DFT results

According to r2SCAN, CrCuS4Sn (Imma) (T = 300 K) has a phononic part of the thermal conductivity for heat flow along the crystallographic a axis of 8.9 W/m-K, a lattice thermal conductivity along the b axis of 8.4 W/m-K and a κ_L,c of 8.3 W/m-K.
At the r2SCAN+U level, BiMnO(PO4) (P-1) (at 600 K) shows a phononic part of the thermal conductivity for heat flow along the crystallographic a axis of 1.7 W/m-K, a lattice thermal conductivity along the b axis of 1.4 W/m-K and a κ_L,c of 1.7 W/m-K.
At the r2SCAN+rVV10 level, GeSeTe (P2_1/m) (T = 600 K) shows a lattice component of thermal conductivity (κ_l) of 0.77 W/m-K, an isotopically pure κ_ph of 0.77 W/m-K, a lattice thermal conductivity at a crystallite size of 100 nm of 0.68 W/m-K, a thermal diffusivity of the lattice of 0.50 mm²/s, a C_V/V of 1.53 MJ/(m³ K) and an anharmonic phonon line width in % of frequency (heat-capacity-weighted average) of 7.0.
At the r2SCAN+U level, CaGaMnO5Sr (C2) (T = 300 K) shows a lattice component of thermal conductivity (κ_l) of 3.6 W/m-K, an isotopically pure κ_ph of 3.6 W/m-K, a lattice thermal conductivity at a crystallite size of 100 nm of 2.7 W/m-K, a thermal diffusivity of the lattice of 1.4 mm²/s, a C_V/V of 2.60 MJ/(m³ K) and an anharmonic phonon line width in % of frequency (heat-capacity-weighted average) of 2.6.
According to r2SCAN+U, CaMg6NiO8 (P4/mmm) (at 300 K) has a lattice component of thermal conductivity (κ_l) of 16 W/m-K, an isotopically pure κ_ph of 17 W/m-K, a lattice thermal conductivity at a crystallite size of 100 nm of 8.4 W/m-K, a thermal diffusivity of the lattice of 5.0 mm²/s, a C_V/V of 3.22 MJ/(m³ K) and an anharmonic phonon line width in % of frequency (heat-capacity-weighted average) of 1.6.
According to r2SCAN+rVV10, AlCuGeTe4 (I-4) (T = 600 K) has a lattice component of thermal conductivity (κ_l) of 2.5 W/m-K, an isotopically pure κ_ph of 2.6 W/m-K, a lattice thermal conductivity at a crystallite size of 100 nm of 1.7 W/m-K, a thermal diffusivity of the lattice of 1.8 mm²/s, a C_V/V of 1.40 MJ/(m³ K) and an anharmonic phonon line width in % of frequency (heat-capacity-weighted average) of 4.5.
According to r2SCAN, Li3PS4 (Pmn21) (at 600 K) has a phononic part of the thermal conductivity for heat flow along the crystallographic a axis of 2.1 W/m-K, a lattice thermal conductivity along the b axis of 1.8 W/m-K and a κ_L,c of 2.5 W/m-K.
According to r2SCAN, N3WY (R3c) (T = 300 K) has a lattice component of thermal conductivity (κ_l) of 7.7 W/m-K, an isotopically pure κ_ph of 7.7 W/m-K, a lattice thermal conductivity at a crystallite size of 100 nm of 5.0 W/m-K, a thermal diffusivity of the lattice of 3.0 mm²/s, a C_V/V of 2.54 MJ/(m³ K) and an anharmonic phonon line width in % of frequency (heat-capacity-weighted average) of 2.3.
According to r2SCAN, W5Si3 (I4/mcm) (at 600 K) (remark: metallic, and in good metals electrons carry most of the heat; the lattice part leaves out scattering by electrons, so may be too high) has a lattice component of thermal conductivity (κ_l) of 6.0 W/m-K, an isotopically pure κ_ph of 6.1 W/m-K, a lattice thermal conductivity at a crystallite size of 100 nm of 4.3 W/m-K, a thermal diffusivity of the lattice of 2.1 mm²/s, a C_V/V of 2.81 MJ/(m³ K) and an anharmonic phonon line width in % of frequency (heat-capacity-weighted average) of 1.4.
At the r2SCAN+rVV10 level, Ba3InS6Y (R-3c) (T = 300 K) shows a phononic part of the thermal conductivity for heat flow along the crystallographic a axis of 1.8 W/m-K, a lattice thermal conductivity along the b axis of 1.8 W/m-K and a κ_L,c of 2.5 W/m-K.
According to r2SCAN+rVV10, BaSrMgTe3 (Pnma) (at 600 K) has a lattice component of thermal conductivity (κ_l) of 0.57 W/m-K, an isotopically pure κ_ph of 0.58 W/m-K, a lattice thermal conductivity at a crystallite size of 100 nm of 0.53 W/m-K, a thermal diffusivity of the lattice of 0.50 mm²/s, a C_V/V of 1.16 MJ/(m³ K) and an anharmonic phonon line width in % of frequency (heat-capacity-weighted average) of 4.3.
At the r2SCAN+U level, FeLa3O6 (Cmc2_1) (T = 600 K) shows a phononic part of the thermal conductivity for heat flow along the crystallographic a axis of 1.7 W/m-K, a lattice thermal conductivity along the b axis of 1.5 W/m-K and a κ_L,c of 2.2 W/m-K.
According to r2SCAN, InS (Pnnm) (at 300 K) has a phononic part of the thermal conductivity for heat flow along the crystallographic a axis of 3.2 W/m-K, a lattice thermal conductivity along the b axis of 6.6 W/m-K and a κ_L,c of 9.4 W/m-K.
At the r2SCAN level, AlGeRe (I4mm) (T = 600 K) shows a lattice component of thermal conductivity (κ_l) of 9.6 W/m-K, an isotopically pure κ_ph of 9.8 W/m-K, a lattice thermal conductivity at a crystallite size of 100 nm of 7.2 W/m-K, a thermal diffusivity of the lattice of 3.4 mm²/s, a C_V/V of 2.83 MJ/(m³ K) and an anharmonic phonon line width in % of frequency (heat-capacity-weighted average) of 1.3.
At the r2SCAN level, brownmillerite GaO5ScSr2 (T = 600 K) shows a phononic part of the thermal conductivity for heat flow along the crystallographic a axis of 1.9 W/m-K, a lattice thermal conductivity along the b axis of 1.9 W/m-K and a κ_L,c of 1.9 W/m-K.
At the r2SCAN+rVV10 level, Al2InSb3 (Cc) (T = 600 K) shows a phononic part of the thermal conductivity for heat flow along the crystallographic a axis of 7.1 W/m-K, a lattice thermal conductivity along the b axis of 6.5 W/m-K and a κ_L,c of 6.6 W/m-K.
According to r2SCAN, CuHg2BSe4 (I-4) (at 300 K) has a phononic part of the thermal conductivity for heat flow along the crystallographic a axis of 0.72 W/m-K, a lattice thermal conductivity along the b axis of 0.72 W/m-K and a κ_L,c of 0.60 W/m-K.
According to r2SCAN+U, B4BiMn3O12 (C2) (T = 600 K) has a phononic part of the thermal conductivity for heat flow along the crystallographic a axis of 2.7 W/m-K, a lattice thermal conductivity along the b axis of 3.2 W/m-K and a κ_L,c of 1.7 W/m-K.
According to r2SCAN, Be2N2Sr (I4/mcm) (T = 300 K) has a phononic part of the thermal conductivity for heat flow along the crystallographic a axis of 20 W/m-K, a lattice thermal conductivity along the b axis of 20 W/m-K and a κ_L,c of 7.6 W/m-K.
According to r2SCAN+U, Rb2CoO3 (Cmce) (at 300 K) has a lattice component of thermal conductivity (κ_l) of 1.6 W/m-K, an isotopically pure κ_ph of 1.6 W/m-K, a lattice thermal conductivity at a crystallite size of 100 nm of 1.2 W/m-K, a thermal diffusivity of the lattice of 0.87 mm²/s, a C_V/V of 1.85 MJ/(m³ K) and an anharmonic phonon line width in % of frequency (heat-capacity-weighted average) of 4.4.
According to r2SCAN+U, Ba3FeRhO6 (R-3c) (at 300 K) has a phononic part of the thermal conductivity for heat flow along the crystallographic a axis of 3.9 W/m-K, a lattice thermal conductivity along the b axis of 3.9 W/m-K and a κ_L,c of 7.0 W/m-K.
According to r2SCAN+rVV10, Cd2HgSSe2 (Cmc2_1) (T = 300 K) has a phononic part of the thermal conductivity for heat flow along the crystallographic a axis of 0.93 W/m-K, a lattice thermal conductivity along the b axis of 0.85 W/m-K and a κ_L,c of 1.1 W/m-K.
According to r2SCAN+rVV10, Ga2SeS2 (I41md) (at 600 K) has a lattice component of thermal conductivity (κ_l) of 1.9 W/m-K, an isotopically pure κ_ph of 1.9 W/m-K, a lattice thermal conductivity at a crystallite size of 100 nm of 1.2 W/m-K, a thermal diffusivity of the lattice of 1.1 mm²/s, a C_V/V of 1.66 MJ/(m³ K) and an anharmonic phonon line width in % of frequency (heat-capacity-weighted average) of 3.3.
According to r2SCAN+rVV10, CdZnTe2 (R3m) (at 300 K) has a phononic part of the thermal conductivity for heat flow along the crystallographic a axis of 5.3 W/m-K, a lattice thermal conductivity along the b axis of 5.3 W/m-K and a κ_L,c of 4.9 W/m-K. As measured, Cd0.5Zn0.5Te (alloy, F-43m) has a thermal conductivity of 2.473 W/(m K) (295 K, photopyroelectric diffusivity and effusivity).